DFT results

Fe5Pt4Co (space group P4/mmm, no. 123)
functional: PBEsol+SOC
net moment: 1.77 μB per atom

Co3IrNi2 (space group P2/m, no. 10)
functional: TM
net moment: 1.12 μB per atom

Co3NiAl4 (space group P3m1, no. 156)
functional: PBEsol+SOC
net moment: 0.48 μB per atom

HoCo3B2 (space group P6/mmm, no. 191)
functional: HSE
net moment: 0.86 μB per atom
expt.: saturation moment per atom = 1.627 μB (magnetization at 4.2 K up to 7 T)

CaMnCl4 (space group P2/m, no. 10)
functional: r²SCAN
net moment: 0.83 μB per atom

chromium(II) bromide (space group C2/m, no. 12)
functional: PBE0-1/3
net moment: 0.00 μB per atom

Fe3Pt12Cu (space group P4/mmm, no. 123)
functional: r²SCAN
remark: not the ground state
net moment: 0.86 μB per atom

Co2Al (space group P6_3/mmc, no. 194), fixed Pd2Al cell
functional: BEEF-vdW
net moment: 0.92 μB per atom

CoPt (space group P-3m1), +1% biaxial strain in the (0001) plane
functional: PBEsol+SOC
net moment: 1.04 μB per atom
expt.: unstrained CoPt (tetragonal, P4/mmm): saturation moment per atom = 1.18 μB

Ti3GeO (space group Pm-3m, no. 221), fixed Ti3PbO cell
functional: GGA-PBEsol
net moment: 0.39 μB per atom

MnAu2Sn (space group Fm-3m, no. 225), [111] axis strained uniaxially by -0.75%
functional: MS1
net moment: 1.08 μB per atom

Mg2Co3Ga (space group R-3m)
functional: DFT-LDA
net moment: 0.55 μB per atom